Computed values

According to DFT-HSE06, TaSbRh6 (space group P4/mmm) (1:1 superlattice) has a volume of 14.6 Å³ per atom.
At the DFT-r2SCAN level, cuprous aluminum tetrabromide (CuAlBr4) (space group I-4) shows a volume of 29.5 Å³ per atom. Measurements on CuAlBr4 (P-42c) find a volume of 29.04 Å³/atom (293 K, diffraction).
According to DFT-r2SCAN, Mn2Rh2Co2AlGa (space group P-4m2) (1:1 superlattice) has a volume of 12.7 Å³ per atom.
According to DFT-PBEsol, Ca6SeTeS4 (space group C2) has a volume of 24.4 Å³ per atom.
According to DFT-PBEsol, Al2SeS (space group Cmmm) (3:3 superlattice) has a volume of 18.5 Å³ per atom.
At the DFT-r2SCAN level, MgNb2C (space group R-3m) shows a volume of 16.0 Å³ per atom.
According to MACE-MPA-0 (machine-learned potential), NbAu3Zn2 (space group P4/mmm) has a volume of 16.6 Å³ per atom.
At the OFR2 level, Rh2AlIn (space group Fm-3m) (1 + 1 superlattice) shows a volume of 14.8 Å³ per atom.